When NiHI (P6<sub>3</sub>/mmc) (uniaxially strained by -1.5% along [0001]) is calculated with DFT (LDA) (remark: doubtful), the DOS within ~0.2 eV of E<sub>F</sub> is 0.492 states/eV per atom. We ran DFT-PBEsol on ScAuSe<sub>2</sub> (P3m1) and found that its density is 6.784 g/cc, its nearest-neighbor distance averaged over all atoms is 2.585 Å, its unit-cell parameter a is 4.268 Å, its length of lattice vector c is 6.205 Å and its average distance from the Sc site to its 4 nearest neighbors is 2.619 Å. We ran rSCAN on ordered Ga<sub>0.5</sub>Al<sub>0.5</sub>N (R-3m) (P = 3 GPa) and found that its calculated energy band gap is 3.0 eV. When ordered Sn<sub>0.5</sub>Si<sub>0.5</sub>O<sub>2</sub> (Cmmm) ((001) plane strained biaxially by +3%) is calculated with PBE+D3, the E<sub>strained</sub> − E<sub>unstrained</sub> is 19.59 meV atom⁻¹ and the direction-averaged in-plane stress σ<sub>ip</sub> (positive for tension) is 9.599 GPa. We ran DFT-PBE on Ge4Se3S (Pm-3m) and found that its calculated energy band gap is 0.0 eV. When GeS0.25Se0.75 (alloy, Pnma) is measured, the band gap is 1.27 eV (nanostructure, diffuse reflectance). We ran rev-vdW-DF2 on Sn<sub>2</sub>HfS<sub>3</sub>Se<sub>3</sub> (P3m1) and found that its cell volume per atom is 24 Å³ per atom. When NiLa<sub>2</sub>SiO<sub>6</sub> (P4/mmm) is calculated with DFT-PBEsol (remark: not the ground state), the magnetic moment per atom is 0.0 μB/atom. When ordered Sn<sub>0.5</sub>Si<sub>0.5</sub>TiO<sub>4</sub> (Cmm2) is calculated with SevenNet-0+D3(BJ) (machine-learned potential) (remark: without LO-TO splitting), the ω<sub>max</sub>(Γ) is 809 cm-1.